{"formula": "Li2ZrF6", "sg": "P-31m", "xc": "vdW-DF3-opt2", "lattice constant a [Å]": 4.973, "lattice constant c [Å]": 4.653, "measured": "a = 4.97, c = 4.66 Å"}
{"formula": "CsTmCdTe3", "sg": "Cmcm", "xc": "PBE+D3", "lattice constant a [Å]": 4.424, "lattice constant b [Å]": 16.734, "lattice constant c [Å]": 11.607, "measured": "a = 4.457, b = 16.824, c = 11.696 Å (293 K, diffraction, on the paper's own axes)"}
{"formula": "NaNO2", "sg": "Imm2", "xc": "PBE+D3", "remark": "the highest polar mode's", "TO phonon at Γ [cm⁻¹]": 1321}
{"formula": "1T-titanium(IV) sulfide", "xc": "HSE06+D3", "calculated band gap [eV]": 0.39, "measured": "band gap 0.3 eV (CdI2 type, single crystal)"}
{"formula": "L12 FeNi3", "sg": "Pm-3m, no. 221", "xc": "PBEsol", "isotropic shear modulus [GPa]": 110, "isotropic Young's modulus [GPa]": 283, "isotropic Poisson's ratio": 0.291, "elastic constant C11 [GPa]": 317, "elastic constant C12 [GPa]": 180, "elastic constant C13 [GPa]": 180, "measured": "C11 246 GPa (298 K), C12 153.8 GPa (rectangular parallelepiped resonance)"}
{"formula": "chalcopyrite AgAlS2", "sg": "I-42d", "case": "on the r2SCAN structure", "xc": "LC-ωPBE", "calculated band gap [eV]": 8.20, "measured": "band gap 3.13 eV (chalcopyrite)"}
{"formula": "YBCO-124 (Ba2YCu4O8)", "xc": "HSE06", "bulk modulus [GPa]": 112, "measured": "bulk modulus 112 GPa (powder, X-ray diffraction)"}
{"formula": "zincblende cadmium selenide", "sg": "F-43m, no. 216", "xc": "revTPSS", "isotropic shear modulus [GPa]": 13.9, "isotropic Young's modulus [GPa]": 38.1, "isotropic Poisson's ratio": 0.367, "elastic constant C11 [GPa]": 58.0, "elastic constant C12 [GPa]": 42.4, "elastic constant C13 [GPa]": 42.4, "measured": "CdSe (F-43m): Young's modulus 53 GPa (film, on GaSb (211)B substrate, nanoindentation); CdSe (P63mc): shear modulus 15.29 GPa (polycrystal, 295 K, from pulse-echo speeds of sound), Poisson's ratio 0.37"}
{"formula": "orthorhombic LGSe (LiGaSe2)", "sg": "Pna21, no. 33", "xc": "LDA", "energy of formation [eV per atom]": -0.89}
{"formula": "monoclinic potassium lead chloride (KPb2Cl5)", "sg": "P21/c, no. 14", "xc": "PET-OMat, harmonic, on a structure that the potential relaxed and DFT didn't", "remark": "it relaxed far from the starting structure; without LO-TO splitting", "top optical phonon [cm⁻¹]": 205}
{"formula": "monoclinic Ba3V4O13", "sg": "C2/c, no. 15", "xc": "revPBE", "remark": "it relaxed far from the starting structure", "energy of formation [eV per atom]": -2.65}
{"formula": "buetschliite (K2Ca(CO3)2)", "xc": "r2SCAN+D4", "isotropic shear modulus [GPa]": 24.1, "isotropic Young's modulus [GPa]": 63.0, "isotropic Poisson's ratio": 0.309, "elastic constant C11 [GPa]": 133, "elastic constant C12 [GPa]": 42.8, "elastic constant C13 [GPa]": 34.2}
{"formula": "trigonal cesium hexafluorohafnate (Cs2HfF6)", "sg": "P-3m1, no. 164", "xc": "r²SCAN", "highest phonon at Γ with LO-TO splitting [cm⁻¹]": 590}
{"formula": "half-Heusler TiNiSn", "sg": "F-43m", "xc": "r²SCAN", "volume [Å³ per atom]": 17.2, "measured": "volume 17.47 Å³/atom (diffraction)"}
{"formula": "cubic strontium (Sr)", "sg": "Fm-3m, no. 225", "xc": "MS2", "elastic constant C33 [GPa]": 16.1, "elastic constant C44 [GPa]": 11.4, "elastic constant C66 [GPa]": 11.4, "measured": "C44 9.9 GPa (from measured phonon spectra)"}
{"formula": "orthorhombic Ba3GeS5", "sg": "Pnma, no. 62", "xc": "HSE06", "calculated band gap [eV]": 3.22, "measured": "band gap 3.0 eV (orthorhombic, single crystal)"}
{"formula": "orthorhombic Pd2Ga", "sg": "Pnma, no. 62", "xc": "HSEsol", "energy of formation [eV per atom]": -0.81, "measured": "formation enthalpy -193.2 kJ/mol (powder, direct synthesis calorimetry)"}
{"formula": "monoclinic lanthanum vanadate", "xc": "B3LYP", "energy of formation [eV per atom]": -3.33}
{"formula": "orthorhombic chromium monoboride", "xc": "revPBE+D3", "spin moment of Cr [μB]": 0.00}
{"formula": "double perovskite strontium aluminum niobate", "xc": "r2SCAN0", "lattice constant a [Å]": 7.739, "measured": "a = 7.779 Å (295 K, X-ray powder diffraction)"}
{"formula": "fluorapatite (calcium fluoride phosphate)", "xc": "HSE06", "calculated band gap [eV]": 7.43}
{"formula": "cubic uranium monoxide (UO)", "sg": "Fm-3m, no. 225", "xc": "PBEsol", "net moment [μB per atom]": 0.89}
{"formula": "monoclinic CsCdInTe3", "sg": "C2/c, no. 15", "xc": "r2SCAN0", "energy of formation [eV per atom]": -0.92}
{"formula": "hexagonal V2CAs", "sg": "P63/mmc, no. 194", "xc": "PBE", "volume [Å³ per atom]": 11.9}